CsCaH3 (Pm-3m); CHGNet 0.3.0 (machine-learned potential); volume per atom 19.7 Å3/atom
MnCoB8 (P2/m), -1.5% biaxial strain in the (001) plane; SevenNet-l3i5 (machine-learned potential); volume per atom 7.1 Å3/atom
WMo₃S₈ (Pmm2, No. 25), under biaxial strain of +3% in the (010) plane; r2SCAN+rVV10; volume per atom 18.9 Å3/atom
In₃O₄ (Fd3̄m, No. 227); DFT (r2SCAN); volume per atom 14.2 Å3/atom
Si₃Ge₇ (R3m, No. 160); DFT-PBEsol; volume per atom 21.8 Å3/atom
NbWO₅ (Amm2, No. 38); PET-OMat-S (machine-learned potential); volume per atom 14.4 Å3/atom
B3 silver monobromide, under biaxial strain of +1.5% in the (001) plane; PBEsol+D3(BJ); volume per atom 27.9 Å3/atom; vs measured: unstrained AgBr (Fm-3m): volume = 24.07 Å³/atom (diffraction)
HfSnS2Se2 (P3m1), at 1 GPa; DFT (LDA); volume per atom 22.2 Å3/atom
HfMoN₂ (Imm2, No. 44), uniaxial [100] strain of -1%; PET-OMat-S (machine-learned potential); volume per atom 11.0 Å3/atom
dipalladium silicide (Pd₂Si) (P6̄2m, No. 189), uniaxial [11̄00] strain of +1.2%; DFT (r2SCAN); volume per atom 14.2 Å3/atom; vs measured: unstrained Pd2Si (P-62m): volume = 13.94 Å³/atom (diffraction)
cubic cadmium monosulfide (F4̄3m, No. 216); DFT-PBE; volume per atom 25.7 Å3/atom; vs measured: volume = 24.81 Å³/atom (diffraction)
PbCdTe₂ (R3m, No. 160); SevenNet-l3i5 (machine-learned potential); volume per atom 41.9 Å3/atom